Computed values

Calculations on TiCrMo (Imma) with r2SCAN meta-GGA yield a lowest optical phonon at the zone centre (negative if imaginary) of 168.1 cm⁻¹.
Calculations on ordered Ga0.6Al0.4As0.8Sb0.2 (R3m) with HSE03 yield a theoretical band gap of 0.51 eV.
Calculations on vacancy-ordered double perovskite cesium hexachloroplumbate(IV) with B3PW91 yield a theoretical smallest direct gap of 2.781 eV.
Calculations on Al4Ni3Pt (Cmmm) with DFT-LDA yield a volume of 12.1 Å³/atom.
Calculations on Cd2BaSb (P4mm) (using the BaIn2Sb cell parameters) with r2SCAN meta-GGA yield a density of states within about 0.2 eV of the Fermi level of 0.475 states/eV per atom, a mean Fermi velocity of 4.551 10⁵ m/s, a Drude plasma energy (mean over directions) of 3.084 eV, a Drude plasma energy (in the basal plane) of 3.226 eV, a Drude plasma energy (along c) of 2.777 eV and a resistivity times mean free path, ρλ (mean over directions) of 28.16 10⁻¹⁶ Ω m².
Calculations on CuLaMg2P3 (P63/mmc) with HSE06 hybrid DFT (remark: without LO-TO splitting) yield a top optical phonon of 379 cm-1.
With rMS-RPBEl, we obtain for Ra4AsP3H4 (R3m) a volume of 28.2 Å³/atom.
Calculations on strontium zinc oxide (R-3m) (ε_biax = -1% in the (10-10) plane) with HSE06 hybrid DFT yield a theoretical band gap of 3.88 eV. In the lab, SrZnO2 (Pnma) shows a band gap of 3.95 eV (nanostructure, optical absorption edge).
Calculations on lanthanum trialuminide (Pm-3m) with vdW-DF2 (remark: doubtful) yield a density of states within about 0.2 eV of the Fermi level of 0.579 states/eV per atom and a mean Fermi velocity of 5.026 10⁵ m/s.
With DFT (PBEsol), we obtain for PtSrP2 (P2/m) (using the SrPtAs2 cell parameters) a lowest optical phonon at the zone centre (negative if imaginary) of 77.51 cm⁻¹.
Calculations on Ta9SnPb2 (C2/m) with r2SCAN meta-GGA yield an energy of formation of 0.16 eV/atom.
With r2SCAN meta-GGA, we obtain for Sn2ZnY (P4/nmm) (ε_biax = +0.5% in the (001) plane) a density of states within about 0.2 eV of the Fermi level of 0.377 states/eV per atom, an energy relative to the unstrained cell of 0.425 meV/atom and a mean in-plane stress, positive in tension of 0.619 GPa.
With r2SCAN meta-GGA, we obtain for Ta3V2 (R-3m) a density of states within about 0.2 eV of the Fermi level of 1.463 states/eV per atom, a Drude plasma energy (mean over directions) of 6.040 eV, a Drude plasma energy (in the basal plane) of 6.017 eV, a Drude plasma energy (along c) of 6.085 eV, a resistivity times mean free path, ρλ (mean over directions) of 5.911 10⁻¹⁶ Ω m² and a resistivity times mean free path, ρλ (in the basal plane) of 6.065 10⁻¹⁶ Ω m².
With DFT (PBEsol), we obtain for In4TlI4Br (Immm) a volume of 38.5 Å³/atom.
Calculations on La4CS2 (Cmmm) with HSE03 yield a density of states within about 0.2 eV of the Fermi level of 0.587 states/eV per atom.
With DFT (PBEsol), we obtain for Hf4RhIn (P4/mmm) (-2.4% biaxial strain in the (001) plane) a lowest optical phonon at the zone centre (negative if imaginary) of 55.70 cm⁻¹.
Calculations on ordered GeTeS0.5Se0.5 (Cm) with HSE06+D3(BJ) yield an energy of formation of -0.13 eV/atom.
Calculations on strontium aluminum niobate (I4/m) (uniaxial [110] strain of +2.4%) with DFT (PBEsol) yield a lattice constant c of 7.722 Å, a density of 5.486 g/cm³, a mean distance to the nearest neighbour of 2.075 Å, a shortest distance from Al to its first shell of neighbours of 1.891 Å, a longest distance from Al to its first shell of neighbours of 1.972 Å and a mean transverse strain of -0.590 %.
Calculations on ordered In0.5Ga0.25Al0.25As (P-4m2) with DFT (PBEsol) yield an elastic Debye temperature of 284.7 K.
Calculations on ordered In0.4Ga0.6As0.2P0.8 (R3m) with DFT-LDA yield a volume of 22.2 Å³/atom.
With mTASK, we obtain for ZrNiO3 (R-3) a net moment of 0.40 μB/atom.
With HSE06 hybrid DFT, we obtain for ordered In0.5Al0.5Sb (Pmmn) (remark: doubtful: it relaxed to a cell whose proportions differ from the given one's by over 8%) a theoretical band gap of 0.00 eV.
Calculations on AlInTiY (P4mm) with WC (remark: not the ground state) yield a net moment of 0.21 μB/atom.
With DFT-LDA, we obtain for Ir3Ni (Pm-3m) (remark: doubtful) a density of states within about 0.2 eV of the Fermi level of 1.626 states/eV per atom.